DFT results

Compound; Space group; System; Method; Remark; Result; experiment
triclinic AsSe3S2F; P1, triclinic; -; BEEF-vdW; doubtful: it relaxed to a cell whose proportions differ from the given one's by over 8%; "hole mass (harmonic mean over directions) 0.758 m_e; energy of mixing from AsS5F and AsSe5F in the P1 structure 8.405 meV/atom"; -
hcp indium; -; -; HISS; without LO-TO splitting; highest zone-center phonon 116 cm-1; -
trigonal WTi5N3; P3m1, trigonal; fixed WMo5N3 cell; HSE06; -; calculated band gap 0.0 eV; -
orthorhombic HfAl5; Cmmm, orthorhombic; +2% [001] uniaxial strain; HSE06; -; volume 17 Å³/atom; -
tetragonal TiVCo2Bi2; P-4m2, tetragonal; -; PBEsol; -; lowest optical phonon at the zone centre (negative if imaginary) 49.74 cm⁻¹; -
Ca4Bi2O; I4/mmm; -; LDA; -; formation energy -1.7 eV/atom; -
tetragonal CoAlGe; P4/nmm, tetragonal; -; r²SCAN+SOC; -; magnetic moment 0.2 μB/atom; -
B1 aluminum nitride; -; biaxial ε_∥ = -0.5%, (111) plane; MEAM (force field); -; "energy relative to the unstrained cell 0.961 meV/atom; mean in-plane stress, positive in tension -3.646 GPa"; -
tetragonal KAlTe2; I4/mcm, tetragonal; -; PET-OMAD-S+D3(BJ) (machine-learned potential); -; formation energy -0.8 eV/atom; -
orthorhombic Pb3O4 (lead(II,IV) oxide); Pbam, orthorhombic; +3% [010] uniaxial strain; LDA; -; volume 16 Å³/atom; unstrained Pb3O4 (P42/mbc): volume = 18.20 Å³/atom (293 K, diffraction)
tetragonal AgCuZnSiSe4; I-4, tetragonal; -; PET-OMat-S (machine-learned potential); without LO-TO splitting; highest zone-center phonon 367 cm-1; -
NiCu3Ag2; P-3m1; -; LDA; -; formation energy 0.1 eV/atom; -
beta-Sn3N4; P63/m; -; r2SCAN; doubtful; hole mass (harmonic mean over directions) 2.594 m_e; -
rhombohedral In3GaAlP5; R3m, rhombohedral; -; PET-OMAD-S (machine-learned potential); -; "lowest optical phonon at the zone centre (negative if imaginary) 40.95 cm⁻¹; mean lattice thermal conductivity at 300 K 24.35 W/(m K); lattice thermal conductivity across the c axis at 300 K 27.85 W/(m K); lattice thermal conductivity along the c axis at 300 K 17.35 W/(m K); mean lattice thermal conductivity at 300 K with a single isotope of each element 24.58 W/(m K)"; -
Mg2AgInSe4; I-42m; -0.75% biaxial strain in the (100) plane; PBEsol; without LO-TO splitting; highest zone-center phonon 280 cm-1; -
cubic TiRhP; F-43m, cubic; -; vdW-DF; -; "hole mass (harmonic mean over directions) 0.594 m_e; shear modulus (Hill average) 50.59 GPa; Young's modulus (Hill average) 135.8 GPa; elastic constant C11 187.4 GPa; elastic constant C12 122.1 GPa"; -